Within r²SCAN shifted to the HSE06 gap, Li2ZrGeSe4 (P2/m) is found to have a refractive index (589 nm, nearly ⊥ bc plane) of 3.12, a RI at 589 nm (along b) of 4.24 and a refractive index at 589 nm at 3° to the c axis of 6.05.

Cs4CdGe2O7 (P-1) was studied in r²SCAN shifted to the HSE06 gap, where its refractive index at 589 nm at 18° to the c axis equals 1.70, its refractive index n at 13° from [100] (λ = 589 nm) equals 1.71 and its index of refraction at 589 nm along a principal axis tilted 41° from b equals 1.75.

CsRb₂OCl (Amm2) was studied in r²SCAN+rVV10 shifted to the HSE06 gap, where its refractive index along the a axis at 589 nm equals 1.74, its RI at 589 nm (along b) equals 1.79 and its refractive index n_c at 589 nm equals 1.76.

Measurements on Pb2O(SO4) (C2/m) find a refractive index of 1.928 (visible-light mineral optics). Within r²SCAN shifted to the HSE06 gap, lanarkite (Pb₂O(SO₄)) is found to have a refractive index (589 nm, nearly ⊥ bc plane) of 1.96, a RI at 589 nm (along b) of 1.99 and a refractive index at 589 nm at 5° to the c axis of 2.03.

Within r²SCAN+rVV10 shifted to the HSE06 gap, C₄H₅N (Pnma) is found to have a refractive index along the a axis at 589 nm of 1.65, a RI at 589 nm (along b) of 1.85 and a refractive index n_c at 589 nm of 1.76.

Within r²SCAN shifted to the HSE06 gap, Lu₂MoO₆ (I4₁/acd) is found to have an ordinary index n_o at 589 nm (E ⊥ c) of 2.21 and a refractive index n_c at 589 nm of 2.31.

Li3(N2H4)(BH4)3 (P21) was studied in r²SCAN shifted to the HSE06 gap, where its RI at 589 nm (along b) equals 1.55, its refractive index n at 27° from [100] (λ = 589 nm) equals 1.56 and its refractive index at 589 nm at 24° to the c axis equals 1.57.

K₂Mn(SO₄)₂·2H₂O (P1̄) was studied in r²SCAN+U shifted to the HSE06 gap, where its index of refraction at 589 nm along a principal axis tilted 10° from b equals 1.56, its refractive index n at 35° from [100] (λ = 589 nm) equals 1.58 and its refractive index at 589 nm at 16° to the c axis equals 1.58.

DyBi2O4Br (P4/mmm) was studied in r²SCAN shifted to the HSE06 gap, where its ordinary index n_o at 589 nm (E ⊥ c) equals 2.40 and its refractive index n_c at 589 nm equals 2.30.

Experiment gives NaB3O3(OH)4 (C2/c) a refractive index of 1.528 (ameghinite, single crystal, at 589 nm, middle principal value). ameghinite (NaB₃O₃(OH)₄) was studied in r²SCAN shifted to the HSE06 gap, where its refractive index along c* at a wavelength of 589 nm equals 1.45, its refractive index along the a axis at 589 nm equals 1.54 and its RI at 589 nm (along b) equals 1.54.

Ba₂Fe₂As₂N (C2/m) was studied in r²SCAN shifted to the HSE06 gap, where its refractive index at 589 nm at 21° to the c axis equals 3.04, its RI at 589 nm (along b) equals 4.27 and its refractive index n at 12° from [100] (λ = 589 nm) equals 4.79.

Tl₄Ta₂Se₁₁ (P1̄) was studied in r²SCAN+rVV10 shifted to the HSE06 gap, where its refractive index at 589 nm at 4° to the c axis equals 3.72, its refractive index n at 15° from [100] (λ = 589 nm) equals 3.84 and its index of refraction at 589 nm along a principal axis tilted 20° from b equals 3.97.